Crystal; Space group; Case; Functional; Remark; Result; lab value
Te; C2; -; PBEsol+D3(BJ); -; volume 30 Å³/atom; Te (P3121): volume = 33.94 Å³/atom (diffraction)
ZrSnSi₂O₈; Immm; -; DFT (PBE); -; mean distance from Zr to its 6 nearest neighbours 2.077 Å; -
ordered Ba₀.₅Ca₀.₅H₂GeO₄; I-4; -; PBEsol+D3(BJ); doubtful: it includes the strain energy of another functional's geometry; energy of mixing from BaH2GeO4 and CaH2GeO4 in the I-42d structure 26.00 meV/atom; -
AuCuSn2; Imm2; (010) surface, 15.8 Å film; DFT (PBE); -; surface energy 0.9 J/m2; -